At the PBEsol level, Sn2GeSi2C in Cm shows a cell volume per atom of 20.5 Å³ per atom.
According to r2SCAN+D3(BJ), Mo2Se3S in P-1 has a cell volume per atom of 20.8 Å³ per atom.
According to PBEsol, antiperovskite Fe3PtN has a cell volume per atom of 11.0 Å³ per atom.
At the PBEsol level, ScCu2Al3 in P6/mmm shows a cell volume per atom of 15.5 Å³ per atom.
According to PET-OMat-S (machine-learned potential), Tl2MnBr4Cl2 in I4/mmm has a cell volume per atom of 30.3 Å³ per atom.
According to MS-PBEl, HgTe in P42/mnm has a cell volume per atom of 37.3 Å³ per atom. Experimentally, HgTe (F-43m) has a volume of 33.70 Å³/atom (diffraction).
At the r2SCAN+SOC level, Nb6IrAu in Pm-3 shows a cell volume per atom of 17.4 Å³ per atom.
According to r²SCAN, Ag4Zn4InGa3 in P3m1 has a cell volume per atom of 17.0 Å³ per atom.
At the r²SCAN level, Ba4Al3InSn4H4 in P3m1 shows a cell volume per atom of 25.1 Å³ per atom.
According to PBEsol, HfZr2Ir2Cu in C2/m (remark: doubtful: it relaxed to a cell whose proportions differ from the given one's by over 8%) has a cell volume per atom of 17.1 Å³ per atom.
At the PET-OMAD-S (machine-learned potential) level, Ru3RhAl4 in I4/mmm shows a cell volume per atom of 13.1 Å³ per atom.
According to r²SCAN, Hf2Ti2MoIr3 in F222 has a cell volume per atom of 16.2 Å³ per atom.
According to HSE06, In5Ga3P4As4 in Cm has a cell volume per atom of 25.0 Å³ per atom.
According to SevenNet-0 (machine-learned potential), LaCoNiAs2 in I-4m2 has a cell volume per atom of 17.3 Å³ per atom.
According to r²SCAN, Sr5CaZn6 in Cmmm has a cell volume per atom of 28.5 Å³ per atom.
According to HSE06, Rb2MgIBr3 in C2/m has a cell volume per atom of 38.1 Å³ per atom.